DFT results

HSEsol run on monoclinic KClO3 finished: calculated minimum direct band gap = 7.30 eV; vs lab value: band gap = 8.0 eV (reflection and photoemission yield spectra)